Simulation summary

PET-OMat-S (machine-learned potential) predicts that fluorite cadmium fluoride in Fm-3m, #225 has a volume of 13.8 Å³/atom. When CdF2 (Fm-3m) is measured, the volume is 13.03 Å³/atom (diffraction). PBE gives C2PtRb2 in P-3m1, #164 a volume of 27.2 Å³/atom. Experiment gives C2PtRb2 (P-3m1) a volume of 26.08 Å³/atom (diffraction). LDA gives ordered CsI0.5Cl0.5 in P4/mmm, #123 a volume of 37.7 Å³/atom. r²SCAN+D3(BJ) gives RbN3 in P4/mmm (-1.5% biaxial strain in the (100) plane) a volume of 18.7 Å³/atom. PBEsol predicts that rock-salt lead selenide in Fm-3m, #225 (biaxial ε∥ = +1.5%, (001) plane) has a volume of 29.2 Å³/atom. Experiment gives unstrained PbSe (Fm-3m) a volume of 28.67 Å³/atom (298 K, diffraction). r2SCAN predicts that potassium tetrabromopalladate(II) (K2PdBr4) in P4/mmm, #123 has a volume of 34.0 Å³/atom. In experiments on it, the volume is 33.79 Å³/atom (diffraction). PBE predicts that TaW2 in P-3m1, #164 has a volume of 16.6 Å³/atom. EAM (force field) gives hcp magnesium (biaxial ε∥ = +4.5%, (10-10) plane) a volume of 24.1 Å³/atom. As measured, unstrained Mg (P63/mmc) has a volume of 23.24 Å³/atom (diffraction).